Simulation summary

Crystal  Symmetry  System  Theory  Remark  Volume [Å³ per atom]  experiment
trigonal ZrSrTeO6  P312  under 6 GPa  MACE-MPA-0 (machine-learned potential)  -  14.5  -
B1 aluminium nitride  -  uniaxial strain ε = -2% along [110]  MEAM (force field)  -  8.5  unstrained AlN (P63mc): volume 10.43 Å³/atom (diffraction)
tetragonal Ni4Ta3  I4/mmm  uniaxial strain ε = +1% along [100]  r2SCAN  -  13.7  -
cubic SnTl2I6  Fm-3m  -  SevenNet-l3i5 (machine-learned potential)  -  43.8  -
Hf3Si3N8  C2  -0.5% biaxial strain in the (001) plane  r2SCAN  -  11.5  -
tetragonal Al4CuCo5  P4/mmm  under 2.5 GPa  rVV10  -  11.5  -
cubic GaTl3Ni4Mn4Nb4  P-43m  -  HSE06  not the ground state; doubtful  16.2  -
cubic chromic fluoride  Pm-3m  -  r2SCAN  -  8.7  -
trigonal Hg2TlCsSb2  P-3m1  -  MACE-MPA-0+D3(BJ) (machine-learned potential)  -  33.7  -
rhombohedral TiZrSe2H2Br2  R3m  -0.75% biaxial strain parallel to (0001)  r2SCAN+D3(BJ)  -  17.7  -
orthorhombic Zn6TiLu5  Immm  -  r2SCAN  -  19.8  -
ScTiIr2  P4/mmm  -  PBEsol  -  15.5  -
tetragonal VHf4C2N3  I4mm  -  r2SCAN  -  11.3  -
beta-NaFeO2-type magnesium silicon nitride  -  under 6 GPa  r2SCAN  -  10.3  -
Na2UO4  Pbam  -  LDA  -  13.1  Na2UO4 (Pccn): volume 14.49 Å³/atom (diffraction)
rhombohedral ZnCd2MgTe4  R3m  R3m ordered phase, 20% dissimilar pairs  r2SCAN  -  33.2  -
orthorhombic PbMgNaCs  Ama2  uniaxial strain ε = +1.5% along [001]  PET-OMat-S (machine-learned potential)  -  42.4  -
tetragonal Ga3NbTa4  I4/mmm  -  MACE-MPA-0 (machine-learned potential)  -  16.9  -
orthorhombic AlGaPSb  Pmc21  -  SG4  -  24.1  -
tetragonal AgMo4  I4/m  -  EAM (force field)  -  16.2  -
cubic Al4MgSr  F-43m  -  r2SCAN  -  21.2  -
W3Mo4  Fmm2  at 4 GPa  EAM (force field)  -  15.6  -
orthorhombic CuAgPdO4  Imma  -  PBEsol  -  11.7  -
tetragonal Ag5Ni4  I4/mmm  -  PBEsol  -  13.9  -
orthorhombic AlSeCl  Pmmn  -  MACE-MPA-0+D3(BJ) (machine-learned potential)  -  21.6  -
trigonal ordered IrAl0.5In0.5  P-3m1  -  MACE-MPA-0 (machine-learned potential)  -  15.4  -
monoclinic ReMo2S4Se2  Cm  -  rev-vdW-DF2  -  18.6  -
orthorhombic PtRhFeV  Pmmm  -  LAK  doubtful  14.4  -
orthorhombic bismuth orthoniobate  Cmc21  uniaxial strain ε = -2% along [100]  HSE06  -  13.9  unstrained BiNbO4 (P-1): volume 13.55 Å³/atom (diffraction)
ZrB12  Fm-3m  +1% biaxial strain in the (001) plane  HSE06  -  7.8  unstrained ZrB12 (Fm-3m): volume 7.82 Å³/atom (293 K, diffraction)
tetragonal SnGaCuSe4  I-4  +2% biaxial strain parallel to (001)  HSE06  -  25.9  -
Lu3O4I  P4/mmm  -  PET-MAD-S 1.6 (machine-learned potential)  -  16.6  -